## Ag2HgSiS2Se2 (Fmm2, no. 42)
DD-RSH-CAM+SOC results
calculated minimum direct band gap: 1.563 eV

## ordered CsSi0.5Ge0.5H3 (Pm, no. 6), using the Rb2SiGeH6 cell parameters
r2SCANh+SOC results
calculated minimum direct band gap: 2.913 eV

## BeCdZn2Se4 (Cm, no. 8)
HSE06 results
calculated minimum direct band gap: 2.390 eV

## chalcopyrite MgSiN2 (I-42d)
PBEsol0 results
calculated minimum direct band gap: 5.585 eV
experimental value: MgSiN2 (Pna21): smallest direct gap 6.35 eV (film, optical transmittance)